DFT results

- CoNi<sub>4</sub>Cu<sub>3</sub> [P1]: GGA-PBEsol net spin moment 0.44 μ_B/atom
- RbKN<sub>4</sub>(010) surface [C2/m], t<sub>film</sub> = 6.7 Å: SOGGA WF 1.30 eV
- V<sub>8</sub>Mo<sub>4</sub>Cr(110) surface [C2/m], t<sub>film</sub> = 7.6 Å: optPBE-vdW WF 4.09 eV
- Mn<sub>4</sub>Fe<sub>2</sub>Pt<sub>2</sub>PdNi [I4mm]: r²SCAN average volume per atom 13.9 Å3/atom
- Ag<sub>9</sub>Cu(110) surface [P4/mmm], t<sub>film</sub> = 4.1 Å: r²SCAN average distance from each atom to its closest neighbor 2.764 Å, distance between the top and bottom atomic planes of the slab 2.116 Å, minimum interatomic distance 2.567 Å
- BeTlBr<sub>3</sub>(001) surface [C2/m], t<sub>film</sub> = 5.4 Å: HISS+SOC (remark: doubtful: it includes the strain energy of another functional's geometry) E<sub>surf</sub> 0.02 J/m2
- Na<sub>2</sub>LiCoH<sub>6</sub> [P-3m1], neutral Co-on-Li antisite (Co<sub>Li</sub>), 60 atoms per supercell: r²SCAN M<sub>tot</sub> per cell 2 Bohr magnetons, maximum local spin moment 1.599 Bohr magnetons
- NiGeO<sub>3</sub>(0001) surface [R-3], t<sub>film</sub> = 18.2 Å: HISS calculated band gap 5.39 eV
- Ir<sub>2</sub>Rh<sub>7</sub> [P-31m]: PET-OMat-S (machine-learned potential) Voigt–Reuss–Hill shear modulus 156.8 GPa, Hill Young's modulus E<sub>H</sub> 392.6 GPa, C<sub>11</sub> 494.9 GPa, C<sub>12</sub> 161.0 GPa, C<sub>13</sub> 137.2 GPa, C<sub>33</sub> 514.1 GPa
- Sc<sub>2</sub>ZrGaN [P4/mmm], neutral vacancy on the Zr sublattice (V<sub>Zr</sub>), 30 atoms per supercell: HSE06 electronic density of states near the Fermi level (within about 0.4 eV) 0.382 states/eV per atom
- CaRuCoAs<sub>2</sub>(100) surface [I-4m2], t<sub>film</sub> = 4.0 Å: GGA-PBEsol WF 4.54 eV
- Ta<sub>8</sub>Nb<sub>2</sub>C<sub>7</sub>S [Cc], distant pair: r²SCAN+SOC (remark: doubtful: it includes the strain energy of another functional's geometry) E(pair) − E(isolated defects) -0.388 eV
- PdSe2 [Pa-3], Ge substituting for Pd, 1 in 8: HSE06 substitution energy E<sub>sub</sub> 1.09 eV
- Sc<sub>3</sub>Rh<sub>2</sub>Pt [P4/mmm]: HSE06 (remark: doubtful) electronic density of states near the Fermi level (within about 0.2 eV) 0.408 states/eV per atom
- Hf<sub>2</sub>RuPdBi<sub>2</sub>(010) surface [I-42d], t<sub>film</sub> = 4.5 Å: r²SCAN ionisation energy 4.06 eV
- CrHfCN [P4/mmm], Ti replacing Hf (Ti<sub>Hf</sub>), site fraction 1/8: MACE-MPA-0 (machine-learned potential) substitution energy E<sub>sub</sub> 0.10 eV
- Nb3ReSe8, Bi substitutional on Nb (site 3 of 3) in a sheet, 1 in every 9 substituted: GGA-PBEsol unit-cell parameter a 3.399 Å, unit-cell edge length b 11.82 Å, distance between the outermost atomic planes 3.476 Å, mean distance between the dopant and its 6 nearest neighbours 2.828 Å, relative variation of the area per atom 2.582 %
- ZrMo<sub>2</sub>B<sub>4</sub>(100) surface [Immm], t<sub>film</sub> = 7.8 Å: HSE06 electronic density of states near the Fermi level (within about 0.2 eV) 0.344 states/eV per atom
- HfTa<sub>4</sub>N<sub>4</sub> [I4/m]: PET-OMAD-S (machine-learned potential) average volume per atom 11.5 Å3/atom
- TiTaSb [I4/mmm]: r²SCAN+SOC electronic density of states near the Fermi level (within about 0.2 eV) 0.555 states/eV per atom
- C15 NbCr<sub>2</sub> [Fd-3m], Sb replacing Nb (Sb<sub>Nb</sub>), site fraction 1/8: r²SCAN+rVV10 substitution energy E<sub>sub</sub> 0.20 eV
- LiFeSn2O6 [C2/c]: GGA-PBEsol (remark: not the ground state) lowest ω<sub>opt</sub>(Γ) (< 0 if imaginary) 87.69 cm^-1
- LaPt<sub>2</sub>Al<sub>3</sub> [P6/mmm], neutral vacancy on the La sublattice (V<sub>La</sub>), 36 atoms per supercell: GGA-PBEsol electronic density of states near the Fermi level (within about 0.4 eV) 0.516 states/eV per atom
- Sc<sub>3</sub>FeC<sub>3</sub> [Cmcm], Pt replacing Fe (Pt<sub>Fe</sub>), site fraction 1/4: GGA-PBEsol electronic density of states near the Fermi level (within about 0.4 eV) 0.560 states/eV per atom, spin polarization near the Fermi level 3.24 %, M<sub>tot</sub> per cell 1.433 Bohr magnetons, maximum local spin moment 0.676 Bohr magnetons
- CoOsF<sub>6</sub> [R-3]: r²SCAN unit-cell parameter a 5.041 Å, c 13.76 Å
- CaY2Au2CuIn3 [Amm2], (110) surface, 3.6 Å film: LDA electronic density of states near the Fermi level (within about 0.2 eV) 0.821 states/eV per atom
- auricupride (AuCu<sub>3</sub>), Be replacing Cu (Be<sub>Cu</sub>), site fraction 1/24: GGA-PBEsol (remark: doubtful) electronic density of states near the Fermi level (within about 0.4 eV) 0.304 states/eV per atom
- cubic BaFeO3 [Pm-3m], B substituting for O, 1 in 24: r²SCAN electronic density of states near the Fermi level (within about 0.4 eV) 0.106 states/eV per atom, spin polarization near the Fermi level -26.63 %, M<sub>tot</sub> per cell 35 Bohr magnetons, maximum local spin moment 3.841 Bohr magnetons
- Sr2OPo [P4/nmm], (100) surface, 9.6 Å film: HSE06 ionisation energy 3.96 eV
- delafossite CuGaO<sub>2</sub> [R-3m], Rh replacing Cu (Rh<sub>Cu</sub>), Rh doping level: 14.3%: HSE06 (remark: doubtful) calculated width of the largest electronic gap close to E<sub>F</sub> 1.012 eV; vs experimental value: undoped CuGaO2 (R-3m): band gap = 2.55 eV (powder, optical absorption)
- In<sub>3</sub>Ga<sub>5</sub>NAs<sub>7</sub> [P1]: r²SCAN mean nearest-neighbour distance of In 2.471 Å
- GaAlCl<sub>4</sub>(001) surface [P2<sub>1</sub>/c], t<sub>film</sub> = 4.7 Å: HSE12 ionisation energy 7.75 eV